Calculations on Fe₇Co (space group Fmmm) with r²SCAN (remark: doubtful: it relaxed to a cell whose proportions differ from the given one's by over 8%) yield a V/N of 11.9 Å³/atom. With r²SCAN, we obtain for BaTa2O6 (space group C2/m) a V/N of 15.7 Å³/atom. Calculations on AgSn (space group I4/m) with r²SCAN yield a V/N of 22.5 Å³/atom. With SevenNet-l3i5 (machine-learned potential), we obtain for Rb₂PdH₄ (space group P4₂/mnm) a V/N of 21.7 Å³/atom. In experiments on it, the volume is 20.60 Å³/atom (diffraction). With r²SCAN, we obtain for Cu6V2S4Te3Se (space group Cm) a V/N of 22.0 Å³/atom. With r2SCAN+rVV10, we obtain for Li₃MnPt₄Sn₄ (space group P4̄3m) (remark: not the ground state) a V/N of 19.4 Å³/atom. Calculations on Rb₄Au₂O (space group C2/m) with SevenNet-l3i5 (machine-learned potential) yield a V/N of 35.5 Å³/atom. With r²SCAN, we obtain for ScMoC₂ (space group P6₃/mmc) a V/N of 11.1 Å³/atom. With r²SCAN, we obtain for Sr₂Ag₆Sn (space group P3̄m1) a V/N of 23.1 Å³/atom. With r2SCAN+rVV10, we obtain for SnGe₇Se₈ (space group Cm) a V/N of 24.2 Å³/atom. Calculations on TlMnCl3 (space group Pnma) with HSE06 yield a V/N of 26.3 Å³/atom. With r²SCAN, we obtain for Y₂GeAs (space group Cmcm) a V/N of 23.9 Å³/atom. Calculations on Zr₃C₂ (space group Immm) with BEEF-vdW yield a V/N of 15.7 Å³/atom. Calculations on Sr₅MgIn₄ (space group P4/mmm) with PBEsol yield a V/N of 32.6 Å³/atom. Calculations on Ge₄TeSe₃ (space group Pm3̄m) with LDA yield a V/N of 22.6 Å³/atom. With r²SCAN, we obtain for Sr3Ca3Sn2Si (space group P-62c) a V/N of 33.6 Å³/atom.